First-principles data

formula  space group  method  result  observed
BeZnS2  P3m1  PBEsol  elastic constant C13 45.80 GPa; elastic constant C33 190.8 GPa; elastic constant C44 37.84 GPa; Poisson's ratio (Voigt–Reuss–Hill average) 0.278; polycrystalline longitudinal elastic wave velocity vl 6.474 km s⁻¹; aggregate shear-wave velocity VS 3.588 km s⁻¹  -
GaBPSb  #156  PBEsol  elastic constant C13 26.78 GPa; elastic constant C33 236.6 GPa; elastic constant C44 47.68 GPa; Poisson's ratio (Voigt–Reuss–Hill average) 0.212; Vickers hardness HV from an empirical formula 9.889 GPa; polycrystalline longitudinal elastic wave velocity vl 5.920 km s⁻¹  -
NiAs-type palladium antimonide  -  PBEsol  elastic constant C13 91.36 GPa; elastic constant C33 188.2 GPa; elastic constant C44 46.86 GPa; free-carrier plasma energy averaged over all directions 6.770 eV; in-plane Drude plasma frequency 6.844 eV; bare c-axis plasma frequency ωp,c 6.620 eV  -
B11 TiAu  P4/nmm  PBEsol  elastic constant C13 133.3 GPa; elastic constant C33 229.5 GPa; elastic constant C44 100.8 GPa; Poisson's ratio (Voigt–Reuss–Hill average) 0.308; polycrystalline longitudinal elastic wave velocity vl 4.561 km s⁻¹; aggregate shear-wave velocity VS 2.404 km s⁻¹  -
GaInAs2  #166  PBEsol  elastic constant C13 68.82 GPa; elastic constant C33 92.01 GPa; elastic constant C44 44.16 GPa; Poisson's ratio (Voigt–Reuss–Hill average) 0.355; polycrystalline longitudinal elastic wave velocity vl 4.024 km s⁻¹; aggregate shear-wave velocity VS 1.909 km s⁻¹  -
HfWC  #156  PBEsol  elastic constant C13 141.0 GPa; elastic constant C33 470.5 GPa; elastic constant C44 103.7 GPa; free-carrier plasma energy averaged over all directions 1.614 eV; in-plane Drude plasma frequency 1.577 eV; bare c-axis plasma frequency ωp,c 1.685 eV  -
TiRhAl2  #123  PBEsol  elastic constant C13 119.6 GPa; elastic constant C33 217.9 GPa; elastic constant C44 111.2 GPa; free-carrier plasma energy averaged over all directions 4.809 eV; in-plane Drude plasma frequency 5.187 eV; bare c-axis plasma frequency ωp,c 3.944 eV  -
AlB2-type magnesium diboride  #191  r2SCAN  elastic constant C13 37.49 GPa; elastic constant C33 276.1 GPa; free-carrier plasma energy averaged over all directions 7.094 eV; in-plane Drude plasma frequency 7.213 eV; bare c-axis plasma frequency ωp,c 6.849 eV; directionally averaged resistivity–mean free path product 9.324 10⁻¹⁶ Ω m²  plasma energy = 6.3 eV (in the basal plane, 295 K, ellipsometry and reflectivity), plasma energy = 6.3 eV (roughly, along c, from the spectral weight below 1.7 eV, at room temperature, by ellipsometry and reflectivity, on a single crystal)
AlBAs2  #160  PBEsol  elastic constant C13 44.28 GPa; elastic constant C33 227.9 GPa; elastic constant C44 50.94 GPa; Poisson's ratio (Voigt–Reuss–Hill average) 0.230; Vickers hardness HV from an empirical formula 8.975 GPa; polycrystalline longitudinal elastic wave velocity vl 6.289 km s⁻¹  -
RuCoSi2  P4/mmm  LDA  elastic constant C13 176.5 GPa; elastic constant C33 453.7 GPa; elastic constant C44 77.97 GPa; Poisson's ratio (Voigt–Reuss–Hill average) 0.348; polycrystalline longitudinal elastic wave velocity vl 6.960 km s⁻¹; aggregate shear-wave velocity VS 3.363 km s⁻¹  -
InAl3P4  #160  PBEsol  elastic constant C13 44.60 GPa; elastic constant C33 155.9 GPa; elastic constant C44 36.36 GPa; Poisson's ratio (Voigt–Reuss–Hill average) 0.281; Vickers hardness HV from an empirical formula 6.272 GPa; polycrystalline longitudinal elastic wave velocity vl 6.668 km s⁻¹  -
TaRhCo2  P4/mmm  r2SCAN  elastic constant C13 192.3 GPa; elastic constant C33 407.9 GPa; elastic constant C44 193.4 GPa; free-carrier plasma energy averaged over all directions 4.631 eV; in-plane Drude plasma frequency 4.579 eV; bare c-axis plasma frequency ωp,c 4.734 eV  -